We ran PET-OMAD-S (machine-learned potential) on GaPdLi2 (F-43m, cubic) and found that its arithmetic mean of the Voigt and Reuss shear moduli is 27.62 GPa, its Young's modulus (Voigt–Reuss–Hill average) is 73.54 GPa, its single-crystal elastic constant C11 is 87.63 GPa, its single-crystal elastic constant C12 is 65.29 GPa, its single-crystal elastic constant C44 is 49.78 GPa and its Poisson's ratio (Voigt–Reuss–Hill average) is 0.332.
We ran bond-order (force field) on hexagonal zinc telluride (P6_3mc, hexagonal) (+0.8% uniaxial strain along [0001]) and found that its strain energy is 0.377 meV/atom and its uniaxial stress (+ tensile, − compressive) is 0.559 GPa.
When NiMgAs (F-43m, cubic) is calculated with PBEsol, the single-crystal elastic constant C44 is 42.53 GPa, the Poisson's ratio (Voigt–Reuss–Hill average) is 0.318, the aggregate compressional wave velocity VP is 5.335 km/s, the polycrystalline transverse sound velocity is 2.756 km/s and the Debye temperature from elastic constants is 367.6 K.
We ran WC on WC-type molybdenum phosphide (at 6 GPa) and found that its calculated VBM–CBM gap is 0.00 eV. When MoP (P-6m2) at ambient pressure is measured, the band gap is 0 eV (a metal, no gap).